Ag-Cu compound Ag5Cu3 (Amm2)
functional: DFT (PBEsol)
formation energy: 0.06 eV/atom

Pt2Ge3 (platinum germanide) (P63/mmc)
functional: DFT (PBEsol)
lowest q = 0 optical phonon frequency ν_opt (minus sign if imaginary): 15.01 cm^-1

Ba2TiSnO6 (barium titanium tin oxide) (P4/mmm), under +5.4% shear between [001] and [110]
functional: rigid-ion Morse (force field)
E(ε) − E(0): 13.69 meV atom⁻¹
shearing stress: 6.071 GPa

ZrCd2Sb (I-4m2)
functional: DFT-LDA
calculated energy gap: 0.00 eV

Eu-Pd compound EuPd5 (P6/mmm)
functional: DFT (PBEsol)
calculated density: 10.72 g/cm³
mean NN distance: 2.720 Å
unit-cell edge length a: 5.287 Å
unit-cell edge length c: 4.379 Å
average first-shell bond length around the Pd site: 2.660 Å

BaCaCdP2 (barium calcium cadmium phosphide) (Cmc21)
functional: PBEsol+D3
remark: doubtful: it includes the strain energy of another functional's geometry
formation energy: -1.03 eV/atom

Sn7Ge5Pb2 (Cm)
functional: PET-MAD-S 1.6 (machine-learned potential)
remark: without LO-TO splitting
highest phonon wavenumber at q = 0 (without LO–TO splitting): 241 cm^-1

Zn5SeTe4 (I-4m2)
functional: hybrid DFT (HSE06)
calculated energy gap: 2.03 eV

titanium digermanide (I4/mmm), constrained to the WGe2 lattice
functional: SCAN
density of electronic states g(E) within roughly 0.2 eV on either side of the Fermi level: 0.818 states/eV per atom
average band velocity magnitude at EF: 4.669 10⁵ m/s

LaMnSbO6 (P312), (0001) plane strained biaxially by -2%
functional: rVV10+U
volume: 13.4 Å³ per atom

Mg3Cd2Zn3O8 (magnesium cadmium zinc oxide) (Cm)
functional: r2SCAN+rVV10
remark: doubtful: it includes the strain energy of another functional's geometry
formation energy: -2.01 eV/atom

TiNbN2 (titanium niobium nitride) (P4/mmm)
functional: LAK
calculated energy gap: 0.00 eV

Cd3Sn2Se2Te3 (C2/m), (001) plane strained biaxially by -1.5%
functional: HISS
calculated energy gap: 0.00 eV

NbPb2 (Fddd)
functional: DFT (PBEsol)
volume: 23.6 Å³ per atom

Co4Al3Si (P4/mmm)
functional: PET-OMat-S (machine-learned potential)
remark: without LO-TO splitting
highest phonon wavenumber at q = 0 (without LO–TO splitting): 394 cm^-1

Au3SbO4 (P-43n)
functional: MACE-MPA-0 (machine-learned potential)
lowest q = 0 optical phonon frequency ν_opt (minus sign if imaginary): -152.4 cm^-1

Ba3RhC3N3 (P63/m)
functional: mBEEF
directionally averaged hole effective mass (harmonic mean): 1.512 mₑ

GaAlN2 (Cm), -0.75% biaxial strain in the (100) plane
functional: GLLB-SC
me*: 0.27 mₑ

Pt-Cu-Al compound Pt2Cu3Al5 (P4/mmm), uniaxial strain ∥ [110]: +1.2%
functional: DFT (r2SCAN)
mean transverse strain ε_trans: -0.410 %

Ti-Rh compound Ti3Rh (Cmcm)
functional: mBEEF
density of electronic states g(E) within roughly 0.2 eV on either side of the Fermi level: 0.867 states/eV per atom

Ge2ZnO2Cl2 (C2/m)
functional: DFT-LDA
directionally averaged hole effective mass (harmonic mean): 1.789 mₑ

Cu4ZnHgSn2Se6Te2 (Cm), uniaxial strain ∥ [010]: +3%
functional: DFT (r2SCAN)
unit-cell edge length a: 11.46 Å
b lattice parameter: 8.540 Å
unit-cell edge length c: 8.342 Å
calculated density: 6.048 g/cm³
mean NN distance: 2.487 Å
shortest bond length from Sn to its first coordination sphere: 2.574 Å

HfRuGe (hafnium ruthenium germanide) (P-6m2)
functional: MS-B86bl
density of electronic states g(E) within roughly 0.2 eV on either side of the Fermi level: 0.631 states/eV per atom
average band velocity magnitude at EF: 4.643 10⁵ m/s

Pt-Ni-Pb compound Pt2Ni3Pb4 (P3m1)
functional: SevenNet-0 (machine-learned potential)
volume: 19.8 Å³ per atom

Fe-Pt-Ni compound Fe3PtNi12 (P4/mmm)
functional: DFT (PBEsol)
formation energy: -0.07 eV/atom

CsCl-type strontium monotelluride (Pm-3m), external pressure of 1 GPa
functional: hybrid DFT (HSE06)
calculated minimum direct energy gap: 1.022 eV
directionally averaged hole effective mass (harmonic mean): 0.262 mₑ
median energy of optical transitions: 5.274 eV
experiment: SrTe (Fm-3m) at ambient pressure: smallest direct gap = 3.6 eV (optical spectroscopy)

InGa4P2As3 (Imm2), uniaxial strain ∥ [010]: -3%
functional: SG4
directionally averaged hole effective mass (harmonic mean): 0.289 mₑ

Ti-Co compound Ti3Co5 (P4/mmm)
functional: vdW-DF-cx
net magnetic moment μ: 0.61 μB per atom

Sr2Ag2SeTeF2 (Cmm2)
functional: DFT (PBEsol)
longitudinal wave speed cL in a polycrystal: 3.757 km s⁻¹
aggregate shear-wave velocity VS: 1.991 km s⁻¹
Debye temperature from elastic wave velocities: 241.5 K

Ta-Rh-Co-Zn compound TaRhCoZn (F-43m), (110) plane strained biaxially by +1.2%
functional: DFT (PBEsol)
volume: 13.7 Å³ per atom

RuCo4NiGa2 (R-3m)
functional: PET-OMat-S (machine-learned potential)
volume: 12.0 Å³ per atom

HgGe2O5 (P-1)
functional: revPBE0
calculated energy gap: 3.38 eV